How well do first-principles methods describe La3TiBi5 (P63/mcm)?

### Lattice constant a
| source | value | notes |
|---|---|---|
| r2SCAN meta-GGA | 9.802 Å | calculated |
| expt. | 9.699 Å | 293 K, X-ray powder diffraction |
| expt. | 9.699 Å | 293 K, diffraction |

### Volume
| source | value | notes |
|---|---|---|
| r2SCAN meta-GGA | 30.08 Å³/atom | calculated |
| DFT (PBEsol) | 28.65 Å³/atom | calculated |
| DFT (PBE) | 30.23 Å³/atom | calculated |
| r²SCAN+rVV10 | 29.52 Å³/atom | calculated |
| PET-OMat-S (machine-learned potential) | 30.22 Å³/atom | calculated |
| expt. | 29.26 Å³/atom | 293 K, diffraction |

### Lattice constant c
| source | value | notes |
|---|---|---|
| r2SCAN meta-GGA | 6.474 Å | calculated |
| expt. | 6.464 Å | 293 K, X-ray powder diffraction |
| expt. | 6.465 Å | 293 K, diffraction |